ruthenium aluminide [P63/mmc, hexagonal] was studied in PET-OMAD-S (machine-learned potential) (remark: without LO-TO splitting), where its highest-frequency Γ mode without LO–TO splitting equals 370 cm-1.
Within GGA-PBE, cubic boron phosphide (+1.2% uniaxial strain along [111]) is found to have a volume of 11.9 Å3/atom. As measured, unstrained BP (F-43m) has a volume of 11.77 Å³/atom (diffraction).
Within GGA-PBEsol, LiNi2Sn [Fm-3m] (on the lattice of MgNi2Sn) is found to have a net magnetization of 0.00 Bohr magnetons per atom.
Ba3MgS4 [Pm-3m] was studied in GGA-PBEsol, where its reciprocal of the direction-averaged inverse hole effective mass equals 0.472 m₀, its G_VRH equals 27.21 GPa, its E_Hill equals 69.01 GPa, its maximum phonon frequency at Γ (simulation cell) equals 214.7 cm-1, its ν (Hill average) equals 0.268 and its longitudinal sound velocity v_l (polycrystalline) equals 4.618 km/s.
Within HSE, GeSi3 [Fmm2] (+2% uniaxial strain along [100]) (remark: doubtful: the step to a band edge, which was taken from another method's bands, may not hold here) is found to have a calculated minimum direct band gap of 0.583 eV.
Within GGA-PBEsol, Na3As-type lithium phosphide (+2% biaxial strain in the (11-20) plane) is found to have a ν (Hill average) of 0.154, a longitudinal sound velocity v_l (polycrystalline) of 7.406 km/s, a polycrystalline transverse sound velocity of 4.737 km/s and a θ_D from elastic constants of 631.0 K.
Within GGA-PBEsol, Li4H3Cl [Pm-3m, cubic] is found to have a calculated E_gap of 3.89 eV.
Within PET-MAD-S 1.6 (machine-learned potential), SnSi5 [I-4m2] (+3% biaxial strain in the (001) plane) is found to have a strain energy of 15.24 meV/atom and an average of the two in-plane principal stresses (tension taken as positive) of 3.549 GPa.
Within PET-OMat-S (machine-learned potential), 3R-InCuO2 is found to have an average lattice thermal conductivity at 300 K of 19.17 W/m-K, a lattice thermal conductivity perpendicular to the c axis at 300 K of 15.15 W/m-K, a lattice thermal conductivity parallel to c (300 K) of 27.21 W/m-K and an isotopically pure lattice thermal conductivity κ_pure at 300 K, averaged over x, y and z of 19.55 W/m-K.
LuBi2O4Cl [P4/mmm] was studied in PET-OMat-S+D3(BJ) (machine-learned potential), where its average lattice thermal conductivity at 300 K equals 6.386 W/m-K, its lattice thermal conductivity perpendicular to the c axis at 300 K equals 8.929 W/m-K, its lattice thermal conductivity parallel to c (300 K) equals 1.300 W/m-K and its isotopically pure lattice thermal conductivity κ_pure at 300 K, averaged over x, y and z equals 6.424 W/m-K.
Within GGA-PBE, TiMoC [I-4m2, tetragonal] is found to have a volume of 13.0 Å3/atom.
hcp zinc [P63/mmc, hexagonal] (+4.5% biaxial strain in the (11-20) plane, other dimensions held) was studied in GGA-PBEsol (remark: doubtful), where its longest Zn–X distance (X = first-shell neighbor) equals 3.031 Å.
indium [I4/mmm, tetragonal] (+1% uniaxial strain along [100]) was studied in PET-OMAD-S (machine-learned potential), where its volume equals 25.6 Å3/atom. Measurements on unstrained In (I4/mmm) find a volume of 26.14 Å³/atom (diffraction).
MoTa2C3 [P-3m1] was studied in PET-OMat-S (machine-learned potential), where its lowest ω_opt(Γ) (< 0 if imaginary) equals 84.10 cm-1.
Within GGA-PBEsol, half-Heusler ScPdSb is found to have a lowest ω_opt(Γ) (< 0 if imaginary) of 175.1 cm-1, an average lattice thermal conductivity at 300 K of 14.19 W/m-K and an isotopically pure lattice thermal conductivity κ_pure at 300 K, averaged over x, y and z of 14.58 W/m-K.
Within optB88-vdW, lutetium [P63/mmc, hexagonal] is found to have an electronic density of states near the Fermi level (within about 0.2 eV) of 1.684 states/eV per atom and an average Fermi velocity of 3.058 10⁵ m/s.
Within GGA-PBEsol, palladium (+2.25% biaxial strain in the (001) plane) is found to have an electronic density of states near the Fermi level (within about 0.2 eV) of 2.088 states/eV per atom, an average Fermi velocity of 3.024 10⁵ m/s, a directionally averaged bare plasma frequency of 7.506 eV, an unscreened plasma energy in the basal plane of 7.521 eV, a c-axis Drude plasma frequency of 7.475 eV and a (ρλ)_avg over directions of 4.080 10⁻¹⁶ Ω m². In the lab, unstrained Pd (Fm-3m) shows a plasma energy of 6.5 eV (crystalline, Drude range up to 0.16 eV, damping 0.16 eV, optical) and a plasma energy of 5.46 eV (Drude fit by eye to infrared optical constants).
Within GLLB-SC, CdHgS2 [P-4m2] is found to have a calculated minimum direct band gap of 1.107 eV.
Within GGA-PBEsol, CuPt-ordered In0.5Ga0.5P [R3m, rhombohedral] is found to have a calculated minimum direct band gap of 0.659 eV. Experimentally, In0.5Ga0.5P (R3m) has a band gap of 1.85 eV (CuPt-ordered, 298 K, ordered alloy, smallest gap observed).
Within GGA-PBEsol, CaF2-type nickel disilicide (-0.75% uniaxial strain along [001]) is found to have a ρ of 4.880 g/cm³, an average nearest-neighbor distance of 2.333 Å, a distance from silicon to the closest atom in its first coordination shell of 2.333 Å, a longest Si–X distance (X = first-shell neighbor) of 2.333 Å and a mean ε_trans of 0.323 %. Experiment gives unstrained NiSi2 (cubic, Fm-3m) a density of 4.89 g/cm³.
zinc-blende aluminum phosphide was studied in GGA-PBE, where its volume equals 20.9 Å3/atom.
Within AM05, cesium auride [Pm-3m, cubic] (+0.8% biaxial strain in the (110) plane) is found to have a volume of 37.4 Å3/atom. Measurements on unstrained CsAu (Pm-3m) find a volume of 38.71 Å³/atom (diffraction).
Within GGA-PBE, delta-niobium nitride is found to have a calculated E_gap of 0.00 eV. Experiment gives NbN (Fm-3m) a band gap of 0 eV (δ, cubic, a metal, no gap).
Within PET-OMat-S (machine-learned potential), ReAl2 [P63/mmc] is found to have a heat of formation of 0.18 eV/atom.